Calculated properties

Formula & Symmetry & Case & observed & Theory & Remark & Result \\
\hline
hexagonal Ti3Co3GeSi2 & P-6 & - & - & r2SCAN & - & density of states within about 0.2 eV of the Fermi level 0.684 states/eV per atom \\
trigonal In2Ga6Se5S3 & P3m1 & -0.75% biaxial strain parallel to (0001) & - & r2SCAN+D3(BJ) & doubtful & lattice constant c 32.34 Å \\
rhombohedral scandium bismuth iron oxide (ScBi2FeO6) & R3 & - & - & r2SCAN+rVV10 & doubtful: it includes the strain energy of another functional's geometry & formation energy -2.1 eV/atom \\
FePdCo2 & I4/mmm & +2.4% biaxial strain in the (001) plane & - & r2SCAN & - & volume 13 Å³/atom \\
ordered W0.5Mo0.5S2 & - & sheet, biaxially strained in plane by -1.5% & - & WC & - & calculated smallest direct gap 1.820 eV \\
TiO2-II & - & under uniaxial strain of +1% in the [001] direction & TiO2 (Pbcn): a = 4.531, b = 5.501, c = 4.906 Å (powder, on the paper's own axes); unstrained TiO2 (srilankite, Pbcn): density 4.37 g/cm³ & PBEsol & - & lattice constant a 4.519 Å; lattice constant b 5.482 Å; lattice constant c 4.928 Å; density 4.346 g/cm³; mean distance to the nearest neighbour 1.870 Å; shortest distance from Ti to its first shell of neighbours 1.870 Å \\
tetragonal cesium barium lead chloride (Cs2BaPbCl6) & P4/mmm & - & - & HSE06@PBE & - & calculated smallest direct gap 3.583 eV \\
Cr2Ga & I4/mmm & - & - & PBEsol & without LO-TO splitting & highest zone-center phonon frequency 368 cm-1 \\
tetragonal indium gallium antimonide (In2GaSb3) & I-4m2 & - & - & LDA & - & calculated band gap 0.0 eV \\
tetragonal sodium lithium gold selenide (NaLiAu2Se2) & P4mm & - & - & PET-OMat-S (machine-learned potential) & - & lowest optical phonon at the zone centre (negative if imaginary) -78.84 cm⁻¹ \\
cubic perovskite LaNiO3 & - & 2 GPa & LaNiO3 (R-3c) at ambient pressure: volume 11.25 Å³/atom (diffraction) & SCAN & - & volume 11 Å³/atom \\
tetragonal HfZrSi2Se8 & I-4m2 & - & - & PBEsol & - & density 5.468 g/cm³; mean distance to the nearest neighbour 2.351 Å; lattice constant a 8.623 Å; lattice constant c 7.823 Å; mean distance from the Se site to its first shell of neighbours 2.272 Å \\
Sb2Se3 & - & sheet, +2% biaxial strain in its plane & - & HSE06 & - & calculated smallest direct gap 1.275 eV \\
NbMoS4 & - & sheet, +3% uniaxial strain in its plane, at right angles to a shortest lattice vector, other dimensions held & - & r2SCAN & - & density of states within about 0.2 eV of the Fermi level 0.424 states/eV per atom \\
Bi2Se2Te & - & sheet & - & MACE-MPA-0+D3(BJ) (machine-learned potential) & - & lowest optical phonon at the zone centre (negative if imaginary) 41.08 cm⁻¹ \\
SnGeSb4Te8 & - & sheet, uniaxial strain of -1.6% in the sheet plane, transverse to the shortest primitive vector & - & HSE06 & - & calculated band gap 0.4 eV \\